DFT results

## BiSbSeTe2 (C2/m, monoclinic), free-standing 2D crystal, 2 layers thick
HSE06@PBE results
ionization potential (IP): 5.0 eV

## alpha-MoSi2 (I4/mmm)
AM05 results
near-Fermi-level density of states (DOS, window half-width ≈ 0.2 eV): 0.088 states/eV per atom

## zircon-type VLuO4 (I4_1/amd, tetragonal)
r2SCAN meta-GGA results
cell volume per atom: 13 Å³ per atom
expt.: volume 12.80 Å³/atom (298 K, diffraction)

## AlN (Fm-3m), (001) surface, 4.0 Å film
DFT (PBEsol) results
surface energy: 1.5 J/m2

## SnSi5GeC5 (Cm, monoclinic)
PET-OMat-S (machine-learned potential) results
ΔE_f: 0.2 eV per atom

## MgCd7S4Te2Se2 (Pm)
DFT (PBEsol) results
average distance from Cd to its 4 nearest neighbors: 2.629 angstrom
average distance from Mg to its 4 nearest neighbors: 2.578 angstrom

## perovskite RuCaO3
HSE06 hybrid DFT results
maximum spin magnetic moment on a single atom: 1.187 Bohr magnetons

## CdI2-type MgI2 (P-3m1)
rev-vdW-DF2 results
calculated bandgap: 3.4 eV

## wurtzite BP
GFN1-xTB (tight binding) results
cell volume per atom: 12 Å³ per atom
expt.: BP (F-43m): volume 11.68 Å³/atom (diffraction)

## LaSiGeTaO8 (I-4m2, tetragonal)
DFT (PBEsol) results
remark: doubtful
electron effective mass m*: 2.00 m_0

## Al2HfO5 (Cmcm)
HSE06@PBE results
calculated bandgap: 6.9 eV

## B1 ScS
DFT (PBE) results
cell volume per atom: 18 Å³ per atom
expt.: volume 17.23 Å³/atom (diffraction)

## TiSn3S4Se4 (P3m1, trigonal)
r2SCAN+D3(BJ) results
calculated largest E_g near the Fermi energy: 0.535 eV
calculated ε(lowest unoccupied) − ε(highest occupied): 0.535 eV

## In2AlP3 (Cc), (010) surface, 7.0 Å film
HSE06@PBE results
ionization potential (IP): 5.8 eV

## ordered WS0.25Se1.75 (Cm, monoclinic), free-standing 2D crystal, 2 layers thick
r2SCAN+D3(BJ) results
remark: doubtful
electron affinity (EA): 3.6 eV

## HfSe2 (P6_3/mmc, hexagonal), free-standing 2D crystal, 1-layer slab
DFT-LDA results
electron affinity (EA): 5.8 eV

## ordered Mg0.5Zn0.5O (P3m1, trigonal), (11-20)-oriented surface, 4.9 Å slab
PW91 results
surface energy: 1.3 J/m2

## SnGeSb4Te8 (P2/m, monoclinic), free-standing 2D crystal, 1-layer slab
rev-vdW-DF2 results
ionization potential (IP): 4.9 eV

## Ge2BiSbTeSe4 (Cm, monoclinic)
DFT (PBEsol) results
average distance from Te to its 4 nearest neighbors: 2.918 angstrom
average distance from Se to its 4 nearest neighbors: 2.840 angstrom

## AuCu3-type Sn3Y (Pm-3m, cubic), (111)-oriented surface, 5.4 Å slab
DFT (PBEsol) results
near-Fermi-level density of states (DOS, window half-width ≈ 0.2 eV): 0.559 states/eV per atom

## Cu2Co (P-3m1, trigonal), (0001)-oriented surface, 6.3 Å slab
DFT (PBE) results
total magnetic moment per atom: 0.5 μB per atom

## Pb3C2Ge (P3m1, trigonal), (11-20)-oriented surface, 4.0 Å slab
DFT (PBE) results
surface energy: 0.5 J/m2

## WNbS2Se2 (Cm, monoclinic), Sb incorporated on the S sublattice (next to 2 Nb and 1 W), 1 out of 12
optB88-vdW results
remark: doubtful: it includes the strain energy of another functional's geometry
ΔE_sub: 3.1 eV

## HfO2 (P42/nmc), (100) surface, 7.1 Å film
HSE06@PBE results
electron affinity (EA): 1.4 eV
expt.: HfO2 (phase not stated): electron affinity 2.5 eV